Simulation summary

Within N12-SX, MgHfRhGa (F-43m, #216) is found to have a computed band gap of 0.0 eV. BeZn5SSe5 (Pm, #6) was studied in HSE06, where its computed band gap equals 2.8 eV. CoPtGe2Si2 (R-3m) was studied in MS-PBEl, where its computed band gap equals 0.0 eV. Within HSE06, WIr (I41/amd, #141) is found to have a computed band gap of 0.0 eV. Within BEEF-vdW, AgPdSn (R-3m, #166) is found to have a computed band gap of 0.0 eV. Within HISS, Sr3SiCl2 (Immm, #71) is found to have a computed band gap of 0.7 eV. Zr3MoIr2 (Cmmm, #65) was studied in r2SCAN, where its computed band gap equals 0.0 eV. Measurements on MgSc2Se4 (Fd-3m) find an optical gap of 2.3 eV (a weak edge, below a stronger one near 2.8 eV, at 295 K, from a Tauc plot of absorption, on a powder). Within DD-r²SCANH, magnesium scandium selenide (I-42m, #121) (on the lattice of MgAl2Se4) is found to have a computed band gap of 3.4 eV. Experiment gives unstrained TiO2 (phase not stated) a band gap of 3.0 eV (bulk). Within HSE06, baddeleyite-type titanium dioxide (+1.5% shear strain between [100] and [010]) is found to have a computed band gap of 3.8 eV. CBrN (Pmmn, #59) (at 8 GPa) was studied in DD-RSH-CAM, where its computed band gap equals 6.5 eV. LaPdGaAl2 (Imm2, #44) was studied in HSE06, where its computed band gap equals 0.0 eV. MoWO6 (P4/n) was studied in r²SCAN+rVV10, where its computed band gap equals 1.2 eV.